Computed values

Formula, Symmetry, Theory, Mean atomic volume [Å^3/atom], experiment
Se₆TaZr₃, "P6₃22, no. 182", PBE, 22.8, -
InO₄Sb, "Cmmm, no. 65", r2SCAN, 12.3, -
SnBr3, R-3, r2SCAN+rVV10, 31.5, -
ClFeMoO₄, "P4/nmm, no. 129", r2SCAN+U, 17.0, volume = 16.24 Å³/atom (diffraction)
Cu₂Li₄O₅Pd, "Pmmm, no. 47", r2SCAN, 10.6, -
SrMn2O4, P21/c, r2SCAN+U+rVV10, 12.9, -
GaSb₂VZr₄, "I4/mcm, no. 140", PBE, 20.2, -
Zr2CoRu5B2, P4/mbm, r2SCAN, 13.2, -